Simulation summary

[r²SCAN+rVV10] Sc₂Si₂O₇ (#14): bulk modulus = 163 GPa
[r²SCAN+rVV10] RhO₂ (#60): hyperbolic window width ΔE = 0.00 eV, C* value in CIELAB colour space = 4, lightness L* = 64, colour coordinate a* = 3, CIELAB yellow-blue coordinate b* = 3, plasma energy (minimum over polarisation directions) = 1.14 eV
[r²SCAN+rVV10] Li₂PbSnBi₄Sb₂ (#160): net spin moment = 0.0 μ_B/atom
[DFT-PBEsol] Zr₃Os₂AuSb₃ (100) surface (#44): vacuum work function = 4.1 eV
[DFT-r2SCAN] SrCaNi₂H₆ (#123): mean atomic volume = 9 Å^3/atom
[DFT-r2SCAN] LiSi₂BN₄ (#31): calculated density = 3.24 g/cc, energy above the convex hull of competing phases = 132 meV/atom, cohesive energy of the solid = 5.74 eV per atom
[DFT-r2SCAN] Fe2Cu (I4/mmm): maximum magnetic moment on an individual atom = 2.93 Bohr magnetons, magnetisation μ0M = 1.85 T, Fermi-level spin polarization magnitude = 74 %, energy of the lowest non-ferromagnetic order relative to the ferromagnetic state = 12.7 meV per magnetic atom
[DFT-HSE06] CeHf₂GeO₈ (#121): mean atomic volume = 12 Å^3/atom
[DFT-HSE06] MgAl₂SiP₄ (#31): theoretical smallest direct gap = 2.70 eV, calculated density = 2.31 g/cc, energy above the convex hull of competing phases = 6 meV/atom
[rev-vdW-DF2] Li₃Pd₂ (#166): calculated density = 5.68 g/cc, DOS at EF = 0.224 per eV per atom
[DFT-r2SCAN] Li₃Mn₃Sb₂ (001) surface (#8): surface energy γ = 0.5 J/m2
[r²SCAN+rVV10] TlLa₆Te₈ (100) surface (#225): surface energy γ = 0.5 J/m2
[the bands' velocities (r²SCAN, with PBEsol's spin-orbit correction)] Lu₃B₃N (#164), spin-orbit: if heavy: ħω_p (r²SCAN) = 3.70 eV
[DFT-r2SCAN] Ni₁₀Si₂AsO₁₆ (#166): calculated density = 5.85 g/cc, cohesive energy of the solid = 5.12 eV per atom, DOS at EF = 0.374 per eV per atom
[DFT-r2SCAN] Ti₃BeB₅ (#38), spin-orbit: if heavy: phonon-limited resistivity at 300 K along the most conductive direction (r2SCAN, with any spin-orbit correction) = 8.17 uOhm cm, r2SCAN electrical resistivity anisotropy ratio (max/min, including any SOC correction) = 1.35, r2SCAN Ziman electron-phonon resistivity at 77 K, SOC-corrected where applicable = 0.28 uOhm cm, temperature coefficient of resistivity (TCR) due to electron-phonon scattering at 300 K = 0.530 % per K, electron Drude lifetime τD at T = 300 K from r2SCAN, with spin–orbit correction if any = 26.4 fs, plasma frequency (r2SCAN, with any SOC correction) = 4.49 eV
[r²SCAN+U] ZnCrTeO₆ (#102), temperature: 300 (remark: without scattering by spins): maximum directional κL at 300 K from the r2SCAN+U phonon Boltzmann transport equation = 8.69 W m-1 K-1, directionally averaged isotopically pure lattice thermal conductivity κ_lat at 300 K from the Boltzmann transport equation with r²SCAN+U = 8.39 W m-1 K-1, κL along a at 300 K (BTE, r2SCAN+U) = 8.69 W m-1 K-1, lattice thermal conductivity along the b axis at 300 K (BTE, r2SCAN+U) = 8.69 W m-1 K-1, c-axis lattice thermal conductivity at 300 K from the Boltzmann transport equation with r2SCAN+U = 7.35 W m-1 K-1
[HSEsol] BaPb4O5 (P4/n): theoretical energy gap = 2.7 eV
[DFT-HSE06] Sn₂B₃N₃F₄ (#1): theoretical smallest direct gap = 5.10 eV, bandgap calculated with spin–orbit coupling (SOC) = 4.67 eV, calculated density = 3.43 g/cc, energy above the convex hull of competing phases = 44 meV/atom
[rev-vdW-DF2] ferruccite (NaBF4) (Cmcm): E_form = -3.0 eV per atom; vs observed: formation enthalpy = -1844 kJ/mol
[TASK] Rb₂Cu₂TiSe₄ (#132): theoretical TASK lowest direct band gap minus fundamental band gap = 0.10 eV
[DFT-r2SCAN] SrFe2O4 (P21), (110) surface (remark: may be polar): surface energy γ = 1.1 J/m2
[DFT-HSE06] GeO₂ (#12), temperature: 300: lattice part of the thermal conductivity parallel to c at 300 K (Boltzmann transport theory, HSE06 hybrid DFT) = 23.82 W m-1 K-1; vs observed: GeO2 (P42/mnm): thermal conductivity = 52.9 W/(m K) (film, 1100 nm, along c, 300 K, time-domain thermoreflectance)
[isotropic Eliashberg theory in r²SCAN] Ni2GaGe (Fm-3m), spin-orbit: if heavy: isotropic Eliashberg Tc = 4.2 K
[Boltzmann equation in r²SCAN] CsRb₅BaSi₈O₂₀ (#6): fraction of the phonon thermal conductivity carried by interband tunneling at 300 K (r2SCAN BTE) = 50.00 %, highest-to-lowest directional ratio of lattice thermal conductivity κl at 300 K obtained by solving the BTE with r2SCAN force constants = 2.49, smallest eigenvalue of the κL tensor at 300 K (r2SCAN-BTE) = 0.47 W m-1 K-1, average phonon linewidth-to-frequency ratio at 300 K from the Boltzmann transport equation with r2SCAN = 6.70 %, lattice thermal conductivity (κxx + κyy + κzz)/3 at 300 K in r2SCAN = 0.73 W m-1 K-1
[DFT-r2SCAN] BaSr2Al2Ge2 (Immm): electrical resistivity of a square nanowire 8 nm wide at 300 K (r2SCAN) = 53.0 uOhm cm
[r²SCAN+rVV10] 2H-MoS₂ (#194): LTC in the direction of easiest heat flow at 300 K from the phonon Boltzmann equation at the r2SCAN level = 100.12 W m-1 K-1, increase in lattice thermal conductivity on isotopic purification at 300 K (dispersion-corrected r2SCAN) = 19.7 %
[r²SCANh] V₂H (#136): net spin moment = 0.1 μ_B/atom
[DFT-r2SCAN] PON (#29): bulk modulus = 34 GPa; vs observed: PON (cristobalite-type, I-42d): bulk modulus = 83 GPa (298 K, nonhydrostatic compression, Birch-Murnaghan fit spanning a subtle transition at 12-20 GPa, synchrotron X-ray diffraction)
[DFT-r2SCAN] cristobalite-type BPO₄: high-frequency dielectric constant ε∞ (r2SCAN) = 2.56; vs observed: electronic permittivity = 2.7 (tetragonal I-4, single crystal, in the basal plane, 300 K, FTIR reflectivity)
[DFT-r2SCAN] UB₁₂ (210) surface (#225): surface energy γ = 3.2 J/m2
[DFT-r2SCAN] CaAl2O4 (R3m): mean atomic volume = 19 Å^3/atom; vs observed: CaAl2O4 (P21/c): volume = 12.73 Å³/atom (diffraction)
[DFT-r2SCAN] LaHg₂ (#191): maximum magnetic moment on an individual atom = 0.12 Bohr magnetons, magnetisation μ0M = 0.03 T, Fermi-level spin polarization magnitude = 22 %, energy of the lowest non-ferromagnetic order relative to the ferromagnetic state = 7 meV per magnetic atom